Calculated properties

Q: What does HSE03 give for intermetallic NaSrHgBi in F-43m, no. 216 (biaxially strained by -3% in the (001) plane)?
A: The calculated direct band gap is 0.451 eV.

Q: What does LDA give for PbTi₂SnO₆ (lead titanium tin oxide) in Fm-3m, no. 225?
A: The calculated direct band gap is 1.245 eV.

In experiments on unstrained Ca2SnO4 (Pbam), the band gap is 5.05 eV.
Q: What does HSE06 give for dicalcium stannate (Ca₂SnO₄) in Pbam, no. 55 (biaxially strained by +3% in the (001) plane)?
A: The calculated direct band gap is 4.406 eV, the ΔE vs. the undeformed cell is 18.22 meV/atom and the mean in-plane stress σ_∥ (positive = tensile) is 7.364 GPa.

Task: estimate the DD-r2SCANH result for C₄H₈N₂O₂Se in P-1, no. 2 (biaxially strained by +1% in the (010) plane).
Answer: calculated direct band gap 5.025 eV

Q: What does rVV10 give for C₁₁H₇N in P2₁, no. 4?
A: The calculated direct band gap is 2.561 eV.

Task: estimate the DD-r2SCANH result for Ge₂SnSiO₈ in Pmmm, no. 47.
Answer: calculated direct band gap 4.638 eV

Q: What does HSE06+D3 give for periodobenzene (C₆I₆) in P2₁/c, no. 14 (biaxially strained by -1.5% in the (001) plane)?
A: The calculated direct band gap is 2.171 eV and the hole effective mass m_h* harmonically averaged over directions is 1.620 m_e.

Task: estimate the LC-ωPBE result for Rb₄HfS₄ (rubidium hafnium sulfide) in I-42m, no. 121.
Answer: calculated direct band gap 8.242 eV

Task: estimate the LAK result for K₄Au₂PBi in Amm2, no. 38 (+2% axial strain in the [100] direction).
Answer: calculated direct band gap 1.296 eV

Task: estimate the WC result for BaPbSn₂O₆ (barium lead tin oxide) in R32, no. 155.
Answer: calculated direct band gap 1.630 eV

Experimentally, unstrained RuSi (P213) has a band gap of 0.31 eV (activated resistivity).
Q: What does HSE06 give for B20 ruthenium monosilicide (+1.6% axial strain in the [110] direction)?
A: The calculated direct band gap is 0.846 eV, the ΔE vs. the undeformed cell is 3.417 meV/atom and the uniaxial stress (tension positive) is 5.283 GPa.

Task: estimate the HSE06+D3(BJ) result for Sr2TeI2 in P-3m1.
Answer: calculated direct band gap 4.073 eV and median optical excitation energy 7.043 eV

Task: estimate the HSE06 result for Cs2Sr2PAs in P4mm (-1.5% biaxial strain in the (001) plane).
Answer: calculated direct band gap 1.954 eV, ΔE vs. the undeformed cell 2.356 meV/atom and mean in-plane stress σ_∥ (positive = tensile) -0.541 GPa

Task: estimate the PBEsol result for PbHgSSe in Cm, no. 8 (remark: doubtful: the gap is so narrow that the bands may be crossed or inverted).
Answer: calculated direct band gap 0.873 eV

Q: What does SCAN give for AuSbO₂ in R-3m, no. 166 (biaxially strained by -3% in the (0001) plane) (remark: doubtful: the gap is so narrow that the bands may be crossed or inverted)?
A: The calculated direct band gap is 1.854 eV.

Q: What does HSE06 give for MgInCoCl6 in P312?
A: The calculated direct band gap is 1.793 eV.

Task: estimate the HSE06 result for InSbSe₂ in R3m, no. 160.
Answer: calculated direct band gap 0.527 eV and hole effective mass m_h* harmonically averaged over directions 0.177 m_e

Task: estimate the LAK result for InCuGa₂O₄ (indium copper gallium oxide) in P-6m2, no. 187 (remark: doubtful: the gap is so narrow that the bands may be crossed or inverted).
Answer: calculated direct band gap 0.107 eV

Q: What does PBEsol give for AgAlSnTe4 in I-4?
A: The calculated direct band gap is 0.739 eV.

Task: estimate the DSH result for selenious anhydride (SeO₂) in Pmc2₁, no. 26 (biaxially strained by -2% in the (010) plane).
Answer: calculated direct band gap 6.836 eV and median optical excitation energy 10.16 eV

Task: estimate the r2SCAN+D3(BJ) result for InGa₇Te₂Se₆ in P3m1, no. 156 (biaxially strained by +0.8% in the (0001) plane).
Answer: calculated direct band gap 0.378 eV

Q: What does r2SCAN give for orthorhombic AgCNS?
A: The calculated direct band gap is 2.740 eV.

Task: estimate the DD-RSH-CAM+SOC result for Sb₂Se₂Te in R-3m, no. 166 (+2% [11-20] uniaxial strain, lateral dimensions fixed).
Answer: calculated direct band gap 0.567 eV

Q: What does DD-RSH-CAM give for C₂H₆N₄Se₂ in P2₁/c, no. 14 (P = 1.5 GPa)?
A: The calculated direct band gap is 2.887 eV.

As measured, AgInSe2 (I-42d) has a band gap of 1.24 eV (chalcopyrite, 300 K).
Q: What does M06-SX give for chalcopyrite AISe in I-42d, no. 122?
A: The calculated direct band gap is 1.162 eV.

As measured, AgAlSe2 (I-42d) has a band gap of 2.7 eV (powder, diffuse reflectance).
Q: What does HSE06 give for silver aluminium diselenide (AgAlSe₂) in P4₂/m, no. 84?
A: The calculated direct band gap is 3.708 eV, the isotropic shear modulus μ (Hill approximation) is 4.25 GPa, the Hill-averaged Young's modulus is 10.43 GPa, the C11 is 12.48 GPa, the C12 is -2.24 GPa and the C13 is 1.90 GPa.

Q: What does HSE06+D3 give for C₈H₁₀N₁₄O₄ in P-1, no. 2 (biaxially strained by +1% in the (001) plane)?
A: The calculated direct band gap is 3.456 eV.

Q: What does HSE06@PBE give for Al2TaNbO8 in Cm?
A: The calculated direct band gap is 5.946 eV.

Q: What does M11-L give for Cd₅S₂Se₃ in I4/mmm, no. 139 (-2.4% axial strain in the [001] direction)?
A: The calculated direct band gap is 1.624 eV.

Task: estimate the r2SCAN+D4 result for C₂₀H₂₈Se₄ in P-1, no. 2 (keeping the C₂₀H₂₈S₄ lattice).
Answer: calculated direct band gap 1.129 eV

Q: What does r2SCAN+D3(BJ) give for Ga₂TeS in R3m, no. 160 (-2% axial strain in the [1-100] direction)?
A: The calculated direct band gap is 0.939 eV.

Q: What does r2SCAN give for Mg2Ti2Ir2InAl in P-4m2 (+1% biaxial strain in the (001) plane)?
A: The calculated direct band gap is 1.154 eV.